formula; symmetry; system; method; calculated smallest direct gap [eV]; measured
rock-salt MgSe; Fm-3m; +1.5% uniaxial strain along [110]; HSE06@PBE; 3.431; unstrained MgSe (zincblende, F-43m): band gap 4.0 eV
cristobalite-type BPO4; I-4; at 1.5 GPa; PBE0@PBE; 10.61; -
antifluorite beryllium carbide; -; (001) in-plane biaxial strain of +3%; GW (G₀W₀@PBE); 4.664; -
silica; I4_1/amd; -; HSE06@PBE; 9.084; SiO2 (P42/mnm): optical gap 8.75 eV (single crystal, 290 K, optical absorption threshold)
rocksalt potassium chloride; Fm-3m; -; GW (G₀W₀@LDA); 8.214; band gap 8.4 eV (direct)
AlBN2; P3m1; -; GW (G₀W₀@PBE); 6.477; -
GaF3; R-3c; -; HSE06@PBE; 7.350; band gap 9.8 eV
CaMg2Bi2; P-3m1; -; HSE06@PBE; 1.158; -
BeZn2S3; P3m1; (10-10) in-plane biaxial strain of +2%; B3LYP; 4.206; -
ordered Ge0.375Si0.625; P-4m2; -; DFT-LDA; 0.489; -
NaSbN2; R-3m; -; GGA-PBEsol; 1.973; -
TiPtSn; F-43m; lattice parameters set to TiPtGe values; LAK; 1.999; -
cubic BAs; F-43m; -; GW (G₀W₀@PBEsol); 4.085; smallest direct gap 4.12 eV (zinc blende, 300 K, spectroscopic ellipsometry)
cubic boron antimonide; -; -; PBE0; 4.444; -
rocksaline MgMoN2; -; (0001) in-plane biaxial strain of -1%; DFT-LDA; 1.689; -
B3 beryllium selenide; -; under 12 GPa pressure; HSE06@PBE; 5.997; BeSe (zincblende, F-43m) at ambient pressure: smallest direct gap 5.5 eV (direct gap at zone centre)
zinc-blende AlP; F-43m; +1% uniaxial strain along [001]; GW (G₀W₀@LDA); 3.925; unstrained AlP (F-43m): smallest direct gap 3.6 eV (298 K, at zone centre)
zinc-blende CdTe; F-43m; +2.4% biaxial strain in the (001) plane; PW91; 0.536; unstrained CdTe (F-43m): band gap 1.56 eV (0 K)
defect chalcopyrite mercury thiogallate; I-4; -; PBEsol+D3(BJ); 1.650; smallest direct gap 2.84 eV (thiogallate, 300 K, optical)
antifluorite Li2Se; Fm-3m; -2% uniaxial strain along [111]; HSE06@PBE; 4.381; -
Ca3NSb; Pm-3m; (111) in-plane biaxial strain of -1%; PBE+D4; 0.291; -
half-Heusler HfPdSn; -; -; GW (G₀W₀@PBE); 1.863; -
aluminum phosphate; I-4; -; HSE06@PBE; 7.560; -
ordered In0.5Al0.5N; R-3m; (0001) in-plane biaxial strain of +2%; GGA-PBE; 1.676; In0.5Al0.5N (alloy, wurtzite, P63mc): optical gap 2.56 eV (film, sputtered on sapphire, degenerate n-type 10^20-10^21 cm-3, Burstein-Moss shifted)
rocksalt sodium iodide; -; -; PBE0@PBE; 5.411; band gap 5.9 eV
2H-copper indium oxide; -; under 4 GPa pressure; GGA-PBEsol; 0.797; -
CuAu-ordered Ga0.5Al0.5As; P-4m2; -3.6% [001] uniaxial strain; PBE+D3(BJ); 0.934; -
ordered Sn0.25Si0.75; P-4m2; -; GW (G₀W₀@PBE); 0.932; -
magnesium oxide; Fm-3m; -; GGA-PBEsol; 4.650; band gap 7.83 eV (rock salt)
hawleyite (cadmium sulfide); -; (111) in-plane biaxial strain of -1.5%; HSE06@PBE; 2.015; unstrained CdS (zincblende, F-43m): band gap 2.4 eV (300 K, direct)
rubidium azide; P4/mmm; -; GW (G₀W₀@LDA); 6.677; -
sodium hexafluoroantimonate; Fm-3m; +3% [111] uniaxial strain; BLYP; 5.233; -